DFT results

Q: What does BLYP give for Lu (space group P63/mmc)?
A: The isotropic shear modulus is 29.7 GPa, the isotropic Young's modulus is 73.2 GPa, the isotropic Poisson's ratio is 0.230, the elastic constant C11 is 85.4 GPa, the elastic constant C12 is 27.2 GPa and the elastic constant C13 is 23.2 GPa.
In experiments on Lu (P63/mmc), the shear modulus is 27.1 GPa (hcp, 300 K), the Young's modulus is 68.6 GPa (hcp, 300 K), the Poisson's ratio is 0.261 (hcp), the C11 is 86.23 GPa (hcp, single crystal, 300 K, adiabatic), the C12 is 32 GPa (hcp, single crystal, 300 K) and the C13 is 27.8 GPa (hcp, single crystal, 198 K).

Task: estimate the r²SCAN+rVV10 result for intermetallic CoPt₃ (space group Pm-3m, no. 221).
Answer: elastic constant C33 355 GPa, elastic constant C44 125 GPa and elastic constant C66 125 GPa
In experiments on it, the C44 is 102 GPa (L12 ordered (Cu3Au type), single crystal, 300 K, inelastic neutron scattering).

Q: What does OFR2 give for Th7Rh3 (space group P63mc)?
A: The lattice constant a is 9.913 Å and the lattice constant c is 6.232 Å.
As measured, it has a = 10.031, c = 6.287 Å (D102).

Task: estimate the RPA result for antifluorite Na₂O (r²SCAN-relaxed geometry).
Answer: formation energy -1.4 eV per atom
In experiments on Na2O (Fm-3m), the formation enthalpy is -415.2 kJ/mol (298 K).

Q: What does PBE0 give for MnSiO₃ clinopyroxene?
A: The calculated band gap is 5.0 eV.

Task: estimate the vdW-DF2 result for tetragonal GdC₂.
Answer: lattice constant a 3.852 Å and lattice constant c 6.384 Å
As measured, it has a = 3.718, c = 6.275 Å (diffraction).

Q: What does r²SCAN+rVV10 give for ScOs2 (space group P63/mmc)?
A: The cohesive energy is 7.53 eV per atom.

Task: estimate the r²SCANh result for hexagonal Na₃Sb (space group P6₃/mmc, no. 194).
Answer: calculated least direct gap 1.34 eV
When it is measured, the band gap is 1.1 eV (α).

Q: What does BLYP give for wolframite-type MnMoO₄ (space group P2/c, no. 13)?
A: The spin moment of Mn is 3.82 μB.

Task: estimate the vdW-DF3-opt2 result for cubic VN.
Answer: spin moment of V 0.00 μB

Q: What does RPBE give for Ce₁₅B₈N₂₅ (space group R-3c, no. 167)?
A: The spin moment of Ce is 0.46 μB.

Q: What does MS2 give for In6S7 (space group P21/m)?
A: The volume is 23 Å³ per atom.
Experimentally, it has a volume of 22.86 Å³/atom (diffraction).

Q: What does rVV10 give for 1T-NiTe2 (space group P-3m1)?
A: The volume is 24 Å³ per atom.
Experimentally, it has a volume of 22.94 Å³/atom (diffraction).

Q: What does LAK give for the lithium fluoride LiF (space group Fm-3m, no. 225)?
A: The elastic constant C44 is 68.7 GPa and the elastic constant C66 is 68.7 GPa.
Experiment gives it a C44 of 63.2 GPa (single crystal).

Q: What does B3LYP give for CsCu2I3 (space group Cmcm) (remark: it relaxed far from the starting structure)?
A: The calculated least direct gap is 3.65 eV.

Q: What does G0W0@r²SCAN give for AgBiP₂S₆ (space group P-1, no. 2) (cell and ions relaxed in r2SCAN+rVV10)?
A: The calculated least direct gap is 2.28 eV.
Experimentally, it has a band gap of 1.7 eV (powder, 295 K, diffuse reflectance).

Q: What does G0W0@r²SCAN give for scheelite-type BaMoO₄ (r²SCAN-relaxed geometry)?
A: The calculated least direct gap is 6.61 eV.
Measurements on BaMoO4 (I41/a) find an optical gap of 4.3 eV (scheelite, powder, solid-state synthesis at 900 C, crystallite size 154 nm, UV-Vis absorption).

Task: estimate the PBE result for B1 LiCl.
Answer: TO phonon at Γ 167 cm⁻¹
In experiments on LiCl (Fm-3m), the zone-centre TO phonon is 191 cm⁻¹ (table mostly at 300 K).

Q: What does vdW-DF2 give for GdN (space group Fm-3m)?
A: The volume is 16 Å³ per atom.
In experiments on it, the volume is 15.62 Å³/atom (diffraction).

Q: What does revPBE+D3 give for CrB-type NiB?
A: The formation energy is -0.3 eV per atom.
Measurements on it find a formation enthalpy of -46.4 kJ/mol (orthorhombic, 298 K).

Q: What does rev-vdW-DF2 give for ZrSi2 (space group Cmcm)?
A: The volume is 17 Å³ per atom.
Experimentally, ZrSi2 (Cmcm) has a volume of 16.79 Å³/atom (diffraction).

Task: estimate the SCAN result for Ga2Sn2S5 (space group Pna21).
Answer: volume 24 Å³ per atom
Experimentally, it has a volume of 23.33 Å³/atom (diffraction).

Q: What does revPBE give for CsH₂PO₄ (space group P2₁/m, no. 11)?
A: The formation energy is -1.7 eV per atom.
When it is measured, the formation enthalpy is -374 kcal/mol (298 K).

Q: What does r²SCAN0 give for tetragonal spinel ZnMn₂O₄?
A: The formation energy is -2.0 eV per atom.
In experiments on it, the formation enthalpy is -1337 kJ/mol (hetaerolite, 298.15 K).

Task: estimate the HSE06+D3 result for rock-salt PbSe.
Answer: bulk modulus 58 GPa
Experiment gives it a bulk modulus of 54 GPa (cubic, from elastic constants).

Q: What does BEEF-vdW give for NaCrSi2O6 (space group C2/c)?
A: The bulk modulus is 116 GPa.
As measured, it has a bulk modulus of 134 GPa (with a fitted pressure derivative of 2.0, by high-pressure x-ray diffraction, on a single crystal).

Q: What does rVV10 give for AlSb (space group F-43m)?
A: The formation energy is -0.2 eV per atom.
In experiments on AlSb (F-43m), the formation enthalpy is -50.2 kJ/mol (zincblende, 300 K).

Task: estimate the PBE0 result for K₂EuGeSe₅ (space group P2₁/c, no. 14).
Answer: lattice constant a 11.863 Å, lattice constant b 10.115 Å, lattice constant c 8.990 Å and cell angle β 91.13 degrees

Task: estimate the PBE0 result for spinel HgCr₂S₄.
Answer: volume 19 Å³ per atom

Task: estimate the TASK result for B2 CsAu (r²SCAN-relaxed geometry).
Answer: calculated least direct gap 3.13 eV

Q: What does LDA give for scheelite-type CaMoO₄?
A: The formation energy is -2.9 eV per atom.
Experimentally, it has a formation enthalpy of -1546 kJ/mol (powellite, tetragonal, 298 K).

Q: What does PBEsol give for AlB2-type HfB2 (space group P6/mmm)?
A: The volume is 10 Å³ per atom.
Experiment gives HfB2 (P6/mmm) a volume of 9.90 Å³/atom (diffraction).